Calculated properties

AlB2-type TaB2 in P6/mmm by DFT (r2SCAN) -> atomic volume 9.1 Å³ per atom; vs experiment: volume 8.98 Å³/atom (diffraction)
PdAlSn in F-43m by PET-OMAD-S (machine-learned potential) -> atomic volume 19.3 Å³ per atom
Ga₂MgSe₄ in P4̄2m, #111 by DFT (r2SCAN) -> atomic volume 25.4 Å³ per atom
fluorite-type NiSi₂, biaxial ε_∥ = -2.25%, (110) plane by GFN1-xTB (tight binding) -> atomic volume 14.9 Å³ per atom; vs experiment: unstrained NiSi2 (Fm-3m): volume 13.17 Å³/atom (diffraction)
WAu3 in P63/mmc by DFT (PBEsol) -> atomic volume 16.7 Å³ per atom
TiScP in P4/nmm, #129 by DFT (PBEsol) -> atomic volume 16.1 Å³ per atom
In₂Mg₂S₂Se₃ in P3̄m1, #164 by r2SCAN+D3(BJ)-ATM -> atomic volume 24.4 Å³ per atom
Zn₅Y in P6/mmm, #191 by TM -> atomic volume 16.3 Å³ per atom; vs experiment: volume 17.00 Å³/atom (diffraction)
ReBa₂KO₆ in Fm3̄m, #225 by DFT (r2SCAN) -> atomic volume 16.1 Å³ per atom
Cd₂ZnO₃ in Cc, #9 by DFT (PBEsol) -> atomic volume 14.5 Å³ per atom
AlIn₃P₂As₂ in Cm, #8 by DFT-LDA -> atomic volume 24.8 Å³ per atom
Ga₅FeHf in P4/mmm, #123, ε_[100] = -3.6%, uniaxial by HSE12s -> atomic volume 15.5 Å³ per atom